{"formula": "VWO4", "sg": "I-4m2", "xc": "LAK", "near-Fermi-level density of states (DOS, window half-width ≈ 0.2 eV) [states/eV per atom]": 0.400, "spin polarisation in the vicinity of the Fermi level [%]": 85.04, "maximum spin magnetic moment on a single atom [Bohr magnetons]": 2.103}
{"formula": "2H-SiC", "case": "starting from the wurtzite structure", "xc": "SCAN", "remark": "doubtful: it includes the strain energy of another functional's geometry", "energy difference ΔE with respect to the P3m1 phase [meV atom⁻¹]": 4.71}
{"formula": "chalcopyrite CuGaTe2", "sg": "I-42d", "xc": "DFT-r2SCAN", "E_form [eV atom⁻¹]": -0.35, "lab value": "formation enthalpy -168.2 kJ/mol"}
{"formula": "Cs2HF", "sg": "R-3m", "case": "+2.4% uniaxial deformation along [0001]", "xc": "HSE06@PBE", "computed bandgap energy [eV]": 4.11}
{"formula": "TiReS4", "case": "sheet", "xc": "DFT-PBE", "average nearest-neighbour interatomic distance [Å]": 2.392, "thickness excluding van der Waals radii [Å]": 3.085, "cell parameter a [Å]": 3.202, "cell length b [Å]": 5.642, "average of the 6 shortest interatomic distances from the Ti site [Å]": 2.428}
{"formula": "Ga3As2Sb", "sg": "Imm2", "case": "+1.5% biaxial strain in the (001) plane", "xc": "PET-OMat-S (machine-learned potential)", "ΔE vs. the undeformed cell [meV atom⁻¹]": 3.123, "mean biaxial stress (tension positive) [GPa]": 1.281}
{"formula": "Mg6STe5", "sg": "Cm", "xc": "PW91", "remark": "doubtful: it includes the strain energy of another functional's geometry", "E_form [eV atom⁻¹]": -0.98}
{"formula": "MoFe2", "sg": "P63/mmc", "xc": "EAM (force field)", "average volume per atom [Å3/atom]": 13.1}
{"formula": "SiO2", "sg": "P6422", "case": "-0.8% biaxial strain in the (0001) plane", "xc": "HSE06@PBE", "computed bandgap energy [eV]": 7.46, "lab value": "unstrained SiO2 (α-quartz, P3121): band gap 8.9 eV"}
{"formula": "Ru3MoTi2", "sg": "P4/mmm", "xc": "PET-OMAD-S (machine-learned potential)", "bulk modulus B [GPa]": 236}
{"formula": "In2Ru3Mn3C2", "sg": "Pmmm", "xc": "DFT-PBE", "remark": "not the ground state", "total magnetic moment per atom [Bohr magnetons per atom]": 0.77}
{"formula": "CoSi", "sg": "Pmmn", "xc": "DFT-PBE", "total magnetic moment per atom [Bohr magnetons per atom]": 0.16}
{"formula": "Sn5SSeTe3", "sg": "I4mm", "case": "+1% biaxial strain in the (110) plane", "xc": "CHGNet 0.3.0 (machine-learned potential)", "average volume per atom [Å3/atom]": 31.2}
{"formula": "Ni5Ge3", "sg": "C2/c", "case": "-2% uniaxial deformation along [001]", "xc": "PET-OMAD-S (machine-learned potential)", "ΔE vs. the undeformed cell [meV atom⁻¹]": 2.461, "applied uniaxial stress (σ > 0 for tension) [GPa]": -3.238}
{"formula": "C", "sg": "Fd-3m", "xc": "rev-vdW-DF2", "energy difference ΔE with respect to the P63/mmc phase [meV atom⁻¹]": 40.81}
{"formula": "Cr3Ir", "sg": "Pm-3n", "case": "-0.8% uniaxial strain along [110]", "xc": "PET-OMAD-S (machine-learned potential)", "average volume per atom [Å3/atom]": 12.1, "lab value": "unstrained Cr3Ir (Pm-3n): volume 12.85 Å³/atom (diffraction)"}
{"formula": "TlBGaAl2As5", "sg": "R3m", "xc": "DFT-PBEsol", "E_form [eV atom⁻¹]": -0.03}
{"formula": "GaTlNi2O5", "sg": "Cmcm", "xc": "DFT-r2SCAN", "maximum spin magnetic moment on a single atom [Bohr magnetons]": 1.690}
{"formula": "Cu2GaAlO4", "sg": "P-3m1", "case": "+1.2% biaxial strain in the (0001) plane", "xc": "GW (G0W0 from PBE)", "computed bandgap energy [eV]": 2.52, "lab value": "unstrained CuAl0.5Ga0.5O2 (alloy, R-3m): band gap 2.84 eV (optical absorption)"}
{"formula": "K3TaO8", "sg": "I-42m", "case": "+1.6% biaxial strain in the (001) plane", "xc": "SCAN", "remark": "doubtful", "hole conductivity effective mass (directional harmonic mean) [m_0]": 4.089}
{"formula": "CuLi2Sb", "sg": "F-43m", "case": "ε_biax = +1% in the (001) plane", "xc": "revPBE", "remark": "without LO-TO splitting", "maximum zone-center phonon frequency (no LO-TO splitting) [1/cm]": 340}
{"formula": "WSnS2Se2", "case": "two-dimensional crystal", "xc": "optB86b-vdW", "vacuum work function [eV]": 5.82}
{"formula": "Nb8C3N5", "sg": "Amm2", "case": "+1.5% uniaxial deformation along [010]", "xc": "AM05", "near-Fermi-level density of states (DOS, window half-width ≈ 0.4 eV) [states/eV per atom]": 0.431}
{"formula": "Y2ScAlO6", "sg": "P4/mmm", "xc": "DFT-PBEsol", "electron effective mass m* [m_0]": 0.48}
{"formula": "SnZnBr6", "case": "two-dimensional crystal, biaxial in-plane strain ε = +2%", "xc": "DFT-HSE06", "electron affinity (EA) [eV]": 4.85}
{"formula": "ordered Sc0.5Ga0.5N", "sg": "R-3m", "xc": "PET-MAD-S 1.6 (machine-learned potential)", "elastic constant C44 [GPa]": 91.62, "Voigt-Reuss-Hill Poisson ratio ν_VRH": 0.289, "longitudinal sound velocity vl (polycrystalline) [km/s]": 8.107, "transverse sound velocity vt of the polycrystalline aggregate [km/s]": 4.413, "θD from elastic constants [K]": 672.9}
{"formula": "PtZrSi", "sg": "F-43m", "case": "constrained to the TiPtSi lattice", "xc": "DFT-PBEsol", "remark": "without LO-TO splitting", "maximum zone-center phonon frequency (no LO-TO splitting) [1/cm]": 330}
{"formula": "PtIrTa5Nb", "sg": "Pmm2", "case": "ε_biax = +2% in the (100) plane", "xc": "DFT-PBE", "near-Fermi-level density of states (DOS, window half-width ≈ 0.2 eV) [states/eV per atom]": 0.748, "ΔE vs. the undeformed cell [meV atom⁻¹]": 20.37, "mean biaxial stress (tension positive) [GPa]": 9.224}
{"formula": "B1 HfN", "case": "ε_biax = -0.5% in the (001) plane", "xc": "DFT-PBEsol", "near-Fermi-level density of states (DOS, window half-width ≈ 0.2 eV) [states/eV per atom]": 0.298, "average electron speed at the Fermi level [10⁵ m/s]": 11.00, "ΔE vs. the undeformed cell [meV atom⁻¹]": 1.373, "mean biaxial stress (tension positive) [GPa]": -3.768}
{"formula": "MgCd2ZnO4", "sg": "P3m1", "xc": "revPBE", "E_form [eV atom⁻¹]": -1.44}
{"formula": "TaNb2VO10", "sg": "Pm", "case": "-0.75% uniaxial strain along [100]", "xc": "MS2", "computed bandgap energy [eV]": 1.95}
{"formula": "ZrNbSiGe", "sg": "Pmmm", "xc": "PET-OMAD-S (machine-learned potential)", "wavenumber of the lowest-lying optical phonon at the Brillouin zone centre (negative if imaginary) [1/cm]": -52.32}